{"compound": "O6SnSr2Zr", "space_group": "C2/m, No. 12", "method": "DSH", "calculated smallest direct gap [eV]": 7.248}
{"compound": "C6H9N5Pd", "space_group": "P-1", "system": "at 2 GPa", "method": "HSE06+D3(BJ)", "calculated smallest direct gap [eV]": 4.550}
{"compound": "alpha-nitrogen (N)", "system": "at a pressure of 1.5 GPa", "method": "HSE12", "remark": "doubtful: the result may owe much to the strain of another method's geometry", "calculated smallest direct gap [eV]": 9.918, "lab value": "N2 (Pa-3): optical gap = 8.5 eV (film, 6 K, VUV absorption)"}
{"compound": "As3Mg2Sb", "space_group": "Cmc21, No. 36", "system": "at a pressure of 1 GPa", "method": "mTASK", "calculated smallest direct gap [eV]": 1.746}
{"compound": "scheelite-type strontium molybdate(VI)", "space_group": "I41/a, No. 88", "method": "DFT-LDA", "calculated smallest direct gap [eV]": 3.835}
{"compound": "MgZn3S3Te", "space_group": "P3m1", "system": "+4.5% shear strain between [0001] and [1-100]", "method": "PBEsol0", "calculated smallest direct gap [eV]": 1.910}
{"compound": "Ge3Sn2S2Te3", "space_group": "R3m", "method": "hybrid DFT (HSE06)", "calculated smallest direct gap [eV]": 0.803}
{"compound": "high-temperature hexagonal barium monoaluminate", "system": "uniaxial strain ∥ [0001]: +2.4%", "method": "hybrid DFT (HSE06)", "calculated smallest direct gap [eV]": 5.754, "energy relative to the unstrained structure [meV per atom]": 5.128, "stress along the uniaxial loading direction (positive for tension) [GPa]": 4.726, "lab value": "BaAl2O4 (P63): optical gap = 6.5 eV (roughly, at 10 K, by ultraviolet excitation spectroscopy, on a powder)"}
{"compound": "SiSn", "space_group": "I-4, No. 82", "system": "+0.8% biaxial strain parallel to (001)", "method": "BEEF-vdW", "calculated smallest direct gap [eV]": 0.369}
{"compound": "zinc(II) oxide (ZnO)", "space_group": "P63mc, No. 186", "method": "LC-ωPBE", "calculated smallest direct gap [eV]": 7.628, "lab value": "ZnO (wurtzite, P63mc): band gap = 3.37 eV (bulk)"}
{"compound": "Fe4Si3Ti", "space_group": "P4/mmm, No. 123", "system": "+2% biaxial strain parallel to (001), zero out-of-plane strain", "method": "hybrid DFT (HSE06)", "calculated smallest direct gap [eV]": 1.048}
{"compound": "C3H12BN", "space_group": "R3m", "method": "HSE06+D3(BJ)", "calculated smallest direct gap [eV]": 8.112}
{"compound": "N2SiSn", "space_group": "Ima2, No. 46", "system": "at a pressure of 5 GPa", "method": "GW (G0W0@r²SCAN)", "calculated smallest direct gap [eV]": 2.088}
{"compound": "α-tungsten(VI) chloride", "system": "+4.5% [1-100]/[11-20] shear strain", "method": "N12-SX", "calculated smallest direct gap [eV]": 2.941}
{"compound": "C12H4I4Se2S4", "space_group": "P-1, No. 2", "system": "at a pressure of 4 GPa", "method": "ωB97X", "calculated smallest direct gap [eV]": 3.675}
{"compound": "AsAuCs2", "space_group": "Cmcm, No. 63", "system": "constrained to the Cs2AuSb lattice", "method": "DD-r²SCANH", "calculated smallest direct gap [eV]": 1.512}
{"compound": "Ga4InPSb4", "space_group": "I-4, No. 82", "method": "evGW0@r²SCAN", "calculated smallest direct gap [eV]": 1.025}
{"compound": "RbInBiH", "space_group": "P3m1", "system": "on the lattice of RbGaBiH", "method": "hybrid DFT (HSE06)", "calculated smallest direct gap [eV]": 0.868}
{"compound": "wolframite-type gallium orthotantalate", "space_group": "P2/c, No. 13", "system": "+1% biaxial strain parallel to (001)", "method": "r²SCANh", "calculated smallest direct gap [eV]": 5.172}
{"compound": "N4PScZn2", "space_group": "I-4, No. 82", "system": "constrained to the Zn2GaPN4 lattice", "method": "DFT (r2SCAN)", "calculated smallest direct gap [eV]": 3.491}
{"compound": "Ag2As2BaMgO8", "space_group": "P-3, No. 147", "method": "B1WC", "calculated smallest direct gap [eV]": 3.739}
{"compound": "S7SeSn3Ti", "space_group": "R3m, No. 160", "system": "uniaxial strain ∥ [0001]: -1%", "method": "hybrid DFT (HSE06)", "calculated smallest direct gap [eV]": 1.343, "energy relative to the unstrained structure [meV per atom]": 0.660, "stress along the uniaxial loading direction (positive for tension) [GPa]": -0.827}
{"compound": "alpha-tetrafluoromethane", "method": "HSE06+D3", "calculated smallest direct gap [eV]": 11.85}
{"compound": "NaCaSb", "space_group": "F-43m", "method": "r²SCAN50", "calculated smallest direct gap [eV]": 4.382, "median energy of optical excitations [eV]": 6.378}